DFT results

* CuAg3 (P-6m2): PET-OMat-S (machine-learned potential) ΔH_f 0.07 eV/atom
* TaV4W (F-43m): PBEsol lowest zone-centre optic mode frequency (negative when imaginary) 159.9 cm-1, e-ph coupling constant 0.136, electronic mean free path at T = 300 K 18.13 nm
* FrCsBaSrF6 (F-43m): WC (remark: doubtful: it includes the strain energy of another functional's geometry) enthalpy of mixing ΔH_mix from the Fm-3m end members Fr2BaSrF6 and Cs2BaSrF6 0.021 meV/atom
* BaCa2SrNb2O9 (P-3m1): HSE06 ΔH_f -2.91 eV/atom
* Ta2VMo2 (R-3m): PBEsol mean atomic volume 15.7 Å^3/atom
* InBiSb2Se2Te4 (Pm): rVV10 lowest zone-centre optic mode frequency (negative when imaginary) 32.32 cm-1
* WNi3 (Pm-3m): PBEsol+DMFT maximum PM-phase persistent d-shell moment 0.147 μ_B, max. instantaneous d moment 1.067 μ_B, quasiparticle mass enhancement 1/Z 1.217
* Al3AsSb2 (P3m1), at 0.5 GPa: DD-PBE0 theoretical lowest direct band-gap energy E_dir 0.856 eV
* Ru2Co2Ni (P2/m), -1% biaxial strain in the (001) plane: r²SCAN largest Co–ligand distance in the first coordination shell 2.639 Å, strain component in the direction normal to (001) 0.579 %
* MgAu2F8 (C2/m), -3% biaxial strain in the (001) plane: rVV10 mean atomic volume 13.5 Å^3/atom [measured: unstrained MgAu2F8 (P21/c): volume = 14.02 Å³/atom (diffraction)]
* Sr3Ca5N4F4 (Cm): r²SCAN ΔH_f -2.17 eV/atom
* SrSc2S2Se2 (Cccm): MS2 CBM effective mass 0.94 m0